DFT results

tetragonal CrPd$_6$In (space group P4/mmm), +1% strain applied along the [100] axis | PBEsol | V/N 14.9 Å³/atom
trigonal CoAu$_5$In$_2$Bi$_2$ (space group P3m1), at a pressure of 2 GPa | r2SCAN | V/N 21.4 Å³/atom
BaMgPH (space group P4/nmm) | r2SCAN | bulk modulus K 43 GPa
SnGe3Te4 (space group Pmmm) | r2SCAN | V/N 28.0 Å³/atom
ZnY2Cu2 (space group P4/mbm) | r2SCAN | V/N 20.0 Å³/atom
B20 rhodium germanide (space group P2$_1$3) | PBEsol | calculated band gap E$_g$ 0.00 eV [lab value: band gap = 0 eV (a metal, no gap)]
tetragonal Ru$_4$CuAl$_5$ (space group P4/mmm) | r2SCAN | lattice constant a 3.014 Å | c-axis lattice parameter 14.56 Å | crystallographic density D$_x$ 7.565 g cm⁻³ | nearest-neighbor distance averaged over all atoms 2.556 Å | shortest Cu nearest-neighbour distance 2.609 Å | maximum first-shell bond length around copper 3.014 Å
1T-HfSe2 (space group P-3m1), -1.5% uniaxial strain along [0001] | GLLB-SC | m$_h$* (harmonic average over directions) 0.293 m_0
MgCu5S5Se (space group P3m1), +1.5% biaxial strain in the (0001) plane | MACE-MPA-0 (machine-learned potential) | strain energy E$_s$ 3.169 meV per atom | mean in-plane stress (negative in compression) 1.752 GPa
cubic Sn$_2$C (space group Fm-3m) | r2SCAN | V/N 21.0 Å³/atom
tetragonal AgCo$_3$CuAl$_3$ (space group P4mm) | r2SCAN | magnetic moment per atom 0.55 μB per atom
tetragonal Cs$_3$CrO$_8$ (space group I-42m) | SevenNet-0+D3(BJ) (machine-learned potential) | C44 7.81 GPa | Poisson's ratio (Voigt–Reuss–Hill average) 0.352 | polycrystalline P-wave velocity 2.887 km/s | polycrystalline shear wave velocity 1.379 km/s | Debye temperature derived from elastic moduli 176.3 K
infinite-layer nickelate GdNiO$_2$, at a pressure of 8 GPa | HSE06 | DOS near E$_F$ (about ±0.2 eV) 0.076 states/eV per atom | spin polarisation near the Fermi level 78.23 % | maximum atom-resolved spin moment 6.977 Bohr magnetons
monoclinic C$_6$Cl$_4$S$_6$Fe$_2$ (space group C2/m), at a pressure of 2 GPa | DSH | calculated band gap E$_g$ 4.02 eV
trigonal Ni$_2$PdCuIn$_2$ (space group P3m1) | r2SCAN (remark: doubtful: it includes the strain energy of another functional's geometry) | formation enthalpy -0.16 eV atom⁻¹
monoclinic AlGaTe$_2$ (space group Cm), (001) plane strained biaxially by -3% | LDA | m$_h$* (harmonic average over directions) 0.318 m_0